Simulation summary

Compound & Symmetry & observed & Theory & Volume [Å³/atom] \\
\hline
Na2Cu2TiTe4 & C2/m & - & MACE-MPA-0 (machine-learned potential) & 24.9 \\
rhombohedral SnSe$_2$ & R$\bar{3}$m & SnSe2 (P-3m1): volume 25.73 Å³/atom (diffraction) & optB88-vdW & 27.5 \\